Q: What does r2SCAN give for Co2N (space group #162)?
A: The volume is 9 Å³/atom.
Measurements on Co2N (Pnnm) find a volume of 9.52 Å³/atom (diffraction).